Computed values

formula	symmetry	case	method	result	expt.
Li2PbSb2Sr	P-3m1, #164	-	PBEsol	elastic constant C13 25.12 GPa; elastic constant C33 50.32 GPa; elastic constant C44 32.10 GPa; median photon energy hν for optical transitions 1.736 eV; Poisson's ratio ν_H in the Hill approximation 0.209; speed of sound (longitudinal, polycrystalline) 3.552 km s⁻¹	-
Li	Im-3m, #229	uniaxial ε_[001] = +2.4%, ε_⊥ = 0	WC	electronic density of states near the Fermi level (within about 0.2 eV) 0.487 states/eV per atom; average electron speed at the Fermi level 8.438 10⁵ m/s; Drude plasma energy ħω_p averaged over directions 6.598 eV; ab-plane unscreened plasma frequency 6.603 eV; c-axis unscreened plasma energy 6.587 eV; (ρλ)_avg over directions 9.801 10⁻¹⁶ Ω m²	unstrained Li (Im-3m): plasma energy = 6.4 eV (Drude fit to optical data), plasma energy = 6.4 eV (by fitting optical data)